* Li3MnFe2F12 (Imm2): r2SCAN+U net magnetization 0.00 μB per atom
* UB (Amm2): r²SCAN net magnetization 0.12 μB per atom
* ZrCu2Zn3P4 (P2/m): r²SCAN formation energy -0.47 eV/atom
* HfMn2Rh3 (P-3m1): r²SCAN formation energy -0.74 eV/atom
* RbCdP (P-6m2): HSEsol formation energy -0.37 eV/atom
* PbTcO3 (Imma): r²SCAN density ρ 9.29 g/cm3, cohesive energy 5.02 eV/atom
* γ-indium monoselenide: r²SCAN formation energy -0.68 eV/atom [lab value: formation enthalpy -118 kJ/mol, or -0.611 eV per atom (at 298 K)]
* KSnAs (P63mc): PBE V/N 32.7 Å^3/atom [lab value: volume 31.21 Å³/atom (diffraction)]
* LiBiF4 (P4/nbm): r2SCAN+U density ρ 6.32 g/cm3, energy relative to competing phases 14 meV per atom
* LiBiS2 (I41/amd): HSE06+D3 formation energy -0.85 eV/atom
* half-Heusler LuPtBi (F-43m): PBE V/N 24.8 Å^3/atom
* CdCl2-type nickel iodide, double counting: following, kelvin: 600: PBEsol+DMFT at 600 K magnetic-ion contribution to the states at the poorer edge of that gap 27 %
* Ni2MnTeO6 (R3): r2SCAN+U density ρ 6.06 g/cm3, energy relative to competing phases 13 meV per atom
* manganese telluride (Pnma): r2SCAN+rVV10 computed direct gap Eg^dir 1.89 eV [lab value: MnTe (NiAs type, P63/mmc): smallest direct gap 1.3 eV (approximate)]
* BaAc2O4 (P63/mmc): HSE06 computed direct gap Eg^dir 4.51 eV
* ordered Zr0.5Ti0.5NCl (Pmm2): PBE net magnetization 0.00 μB per atom